DFT results

PET-OMat-S+D3(BJ) (machine-learned potential) run on monoclinic In₅GaTe₃Se₃ (Cm), 2D sheet, layer count 1 finished: cleavage energy E_cl = 0.30 J m⁻²
MACE-MPA-0 (machine-learned potential) run on monoclinic InGaAl₂O₆ (Cm) finished: mean atomic volume = 11.1 Å3/atom
BLYP run on trigonal ordered Mg₀.₅Zn₀.₅O (P3m1), (112̄0) face, 6.6 Å slab finished: calculated lowest direct bandgap = 2.274 eV; vs observed: Mg0.5Zn0.5O (alloy, P63mc): band gap = 4.5 eV (film)
PBE run on Pt₃Zn, (111)-oriented film, with a thickness of about 9 Å finished: D(E) averaged from about 0.2 eV below to about 0.2 eV above E_F = 0.970 states/eV per atom
HSE06 run on trigonal WSSe (P3̄m1), 2D sheet, layer count 1 (remark: doubtful: the step to a band edge, which was taken from another method's bands, may not hold here) finished: calculated E_g = 2.41 eV; vs observed: WSSe (P3m1): optical gap = 1.9 eV (film, 1 layer, 0 K, photoluminescence)
PBE run on hexagonal CaGa₂P₂ (P6₃/mmc), (112̄0) face, 7.7 Å slab finished: average nearest-neighbor distance ⟨d_NN⟩ = 2.433 Å, film thickness (nucleus to nucleus) = 5.976 Å, minimum atomic pair distance r_min = 2.285 Å
LDA run on InP, (110)-oriented film, thickness of about 12 Å, with substitution of the outermost P by Sb finished: average nearest-neighbor distance ⟨d_NN⟩ = 2.540 Å, geometric thickness (center to center of the outermost atoms) = 11.56 Å, distance from a substituent to the closest unsubstituted atom of the slab = 2.715 Å
r2SCAN run on NbV3Se8 (C2/m) finished: mean atomic volume = 20.4 Å3/atom
PBE run on monoclinic Li₃Mo₂AlO₆ (C2/m), (100) face, 13.5 Å slab (remark: doubtful: it includes the strain energy of another functional's geometry) finished: specific surface energy = 2.23 J m⁻²
HSE06 run on monoclinic In₄AlP₄As (Cm) finished: calculated widest DOS gap near the Fermi level E_F = 1.389 eV, calculated E_LUMO − E_HOMO = 1.389 eV
r2SCAN+rVV10 run on rhombohedral GeSb₂Te₄ (R3m) finished: mean atomic volume = 31.3 Å3/atom
r2SCAN+D3(BJ) run on orthorhombic ordered W₀.₂₅Mo₀.₇₅S₂ (Pmm2), neutral W-on-Mo antisite defect (site 2 of 3), 24-atom supercell finished: average outward relaxation of the first-neighbor shell around the defect = -0.001 Å, largest host-atom relaxation distance = 0.006 Å